Computed values

BiSeI [P2₁/m, No. 11] by HSE12 => calculated E_g (direct) 2.415 eV, harmonic mean of the directional hole effective masses 1.375 mₑ; vs observed: BiSeI (Pnma): smallest direct gap = 1.39 eV (film, room-temperature photoluminescence peak)
Zn₄MgSe₄Te [Imm2, No. 44] by hybrid DFT (HSE06) => calculated E_g (direct) 2.127 eV
half-Heusler ZrIrAs [F-43m] by hybrid DFT (HSE06) => calculated E_g (direct) 1.084 eV
(001) SrSeO₄ surface [I4₁/a, No. 88], thickness t = 9.1 Å by hybrid DFT (HSE06) => calculated E_g (direct) 5.804 eV
h-BN [P6₃/mmc, No. 194], atomically thin sheet, layer count 3 by hybrid DFT (HSE06) => calculated E_g (direct) 6.126 eV; vs observed: BN (hexagonal layered, P63/mmc): smallest direct gap = 6.36 eV (film, 300 K, photocurrent excitation spectroscopy)
(100) AgLi₂AsS₄ surface [I4̄2m, No. 121], thickness t = 13.9 Å by hybrid DFT (HSE06) => calculated E_g (direct) 2.167 eV
ScSb₃Se₄Te₂ [Cm, No. 8], atomically thin sheet, layer count 2 by hybrid DFT (HSE06) => calculated E_g (direct) 0.560 eV
(110) AuRbC₂ surface [P4/mmm, No. 123], thickness t = 12.6 Å by DFT (LDA) => calculated E_g (direct) 2.243 eV
Ga₃In₅Te₄Se₄ [Cm, No. 8], atomically thin sheet, layer count 2 by DFT (LDA) => calculated E_g (direct) 0.715 eV
(100) InP surface [P4₂/mnm, No. 136], thickness t = 10.8 Å by hybrid DFT (HSE06) => calculated E_g (direct) 1.825 eV; vs observed: bulk InP (cubic (-43m), F-43m): band gap = 1.35 eV
SrO₂ [Immm, No. 71] by hybrid DFT (HSE06) => calculated E_g (direct) 4.426 eV
NbKO₃ [R3̄, No. 148] by hybrid DFT (HSE06) => calculated E_g (direct) 5.591 eV
InAlPAs [Cm], (010) surface, 6.1 Å film by WC => calculated E_g (direct) 0.578 eV
(010) Zn₄HgS₂Te₃ surface [Cm, No. 8], thickness t = 6.2 Å by HISS+SOC => calculated E_g (direct) 2.739 eV
SnCdS₂ [P6₃mc, No. 186] by hybrid DFT (HSE06) => calculated E_g (direct) 2.046 eV
Sb2AsS2 [C2/m] by HISS+SOC => calculated E_g (direct) 0.921 eV
(001) K₂TeBr₄I₂ surface [C2/m, No. 12], thickness t = 19.3 Å by hybrid DFT (HSE06) => calculated E_g (direct) 2.671 eV
(010) TaGaO₄ surface [Pbcn, No. 60], thickness t = 17.4 Å by DFT (r2SCAN) => calculated E_g (direct) 3.589 eV
(100) Al₅P₃As₂ surface [C2, No. 5], thickness t = 17.6 Å by hybrid DFT (HSE06) => calculated E_g (direct) 1.437 eV
(100) MgSeO₄ surface [I4̄, No. 82], thickness t = 5.4 Å by N12-SX => calculated E_g (direct) 5.878 eV
GaInTe₂ [P3̄m1, No. 164], atomically thin sheet, layer count 2 by r2SCAN+D3(BJ) => calculated E_g (direct) 1.377 eV
(100) AuRbS₂ surface [P4/mbm, No. 127], thickness t = 15.3 Å by HSE12s => calculated E_g (direct) 2.332 eV
(001) AuRbBr₄ surface [P2₁/c, No. 14], thickness t = 13.1 Å by hybrid DFT (HSE06) => calculated E_g (direct) 2.484 eV
(010) LaSeO₃F surface [P2₁/m, No. 11], thickness t = 11.1 Å by hybrid DFT (HSE06) (remark: doubtful: the cells may differ in a second way, such as a distortion that only some of them made, so their differences needn't come from the stated change) => calculated E_g (direct) 5.517 eV
(100) Pb₇S₅Se₂ surface [P1̄, No. 2], thickness t = 8.2 Å by hybrid DFT (HSE06) => calculated E_g (direct) 1.759 eV
In2Ga4Te3Se3 [Cm], sheet, 2 layers by HSE06+D3(BJ) => calculated E_g (direct) 2.002 eV
TiHf₃Se₈ [R3̄m, No. 166] by HSE06+D3 => calculated E_g (direct) 0.718 eV
(112̄0) ZnCd₂MgS₄ surface [R3m, No. 160], thickness t = 4.0 Å by HISS => calculated E_g (direct) 3.724 eV
(100) Al₂BaS₄ surface [I422, No. 97], thickness t = 3.8 Å by HSEsol+SOC => calculated E_g (direct) 3.982 eV; vs observed: bulk Al2BaS4 (cubic, Pa-3): band gap = 4.1 eV
NaH₂I [P2₁/m, No. 11] by N12 => calculated E_g (direct) 4.349 eV
Cu₂SiS₂Se [Imm2, No. 44] by hybrid DFT (HSE06) => calculated E_g (direct) 1.407 eV
SrS, (001) slab, approximately 15 Å thick, with Cd on the outermost Sr sites by HSEsol => calculated E_g (direct) 1.889 eV